Calculated properties

Calculations on BiTiSiO$_5$ in P4/nmm with r2SCAN+U+rVV10 yield a volume per atom of 15.6 Å³ per atom.
With optB86b-vdW, we obtain for W$_4$Sb$_2$Se$_{11}$ in R3 a volume per atom of 25.1 Å³ per atom.
With r2SCAN+rVV10, we obtain for CsSbTe2 in R-3m a volume per atom of 38.8 Å³ per atom.
Calculations on In5Ge3 in P-4m2 with r2SCAN meta-GGA yield a volume per atom of 25.3 Å³ per atom.
With r2SCAN+rVV10, we obtain for Cu5SeS4 in P-1 a volume per atom of 17.2 Å³ per atom.
Calculations on SiAsSe in P2/m with r2SCAN+rVV10 yield a volume per atom of 24.6 Å³ per atom.
With r2SCAN meta-GGA, we obtain for WGe in P4/nmm a volume per atom of 15.2 Å³ per atom.
With r2SCAN meta-GGA, we obtain for SrTi3Au5 in P21/m a volume per atom of 20.1 Å³ per atom.
Calculations on BiSb$_2$S$_5$ in Ama2 with r2SCAN+rVV10 yield a volume per atom of 25.3 Å³ per atom.
With r2SCAN meta-GGA, we obtain for Li7SbTe2 in Imm2 a volume per atom of 21.0 Å³ per atom.
Calculations on Cu$_5$NbO$_4$ in Immm with r2SCAN meta-GGA yield a volume per atom of 11.7 Å³ per atom.
Calculations on gamma-AgI with r2SCAN+rVV10 yield a volume per atom of 34.6 Å³ per atom. In the lab, it shows a volume of 34.31 Å³/atom (diffraction).
With r2SCAN meta-GGA, we obtain for SrCoSb$_2$S$_5$ in P$\bar{1}$ a volume per atom of 24.8 Å³ per atom.
With r2SCAN meta-GGA, we obtain for SrPdIn$_4$ in Cmcm a volume per atom of 24.7 Å³ per atom.
With r2SCAN meta-GGA, we obtain for Z-phase CrTaN in P4/nmm a volume per atom of 11.1 Å³ per atom.
Calculations on BaRh2Ge2As4 in I4/mcm with r2SCAN meta-GGA yield a volume per atom of 20.0 Å³ per atom.
With r2SCAN meta-GGA, we obtain for SrY$_2$ZnO$_5$ in Pnma a volume per atom of 14.4 Å³ per atom.
With r2SCAN meta-GGA, we obtain for Sr$_3$O$_2$(SO$_4$) in P2$_1$/c a volume per atom of 15.6 Å³ per atom.
With r2SCAN meta-GGA, we obtain for Sb(TeO$_3$)I in R32 a volume per atom of 24.5 Å³ per atom.
Calculations on SrTcO$_3$ in C2/m with r2SCAN meta-GGA yield a volume per atom of 15.0 Å³ per atom.
With r2SCAN+U, we obtain for Mn$_3$O$_4$F$_2$ in P4$_2$/mnm a volume per atom of 10.5 Å³ per atom.
With r2SCAN+U, we obtain for CeFeInCl$_6$ in P4$_2$nm a volume per atom of 29.9 Å³ per atom.
Calculations on LiYCo2Al2 in Imm2 with r2SCAN meta-GGA yield a volume per atom of 16.0 Å³ per atom.
Calculations on LN-type ZnSnO$_3$ with r2SCAN meta-GGA yield a volume per atom of 11.2 Å³ per atom.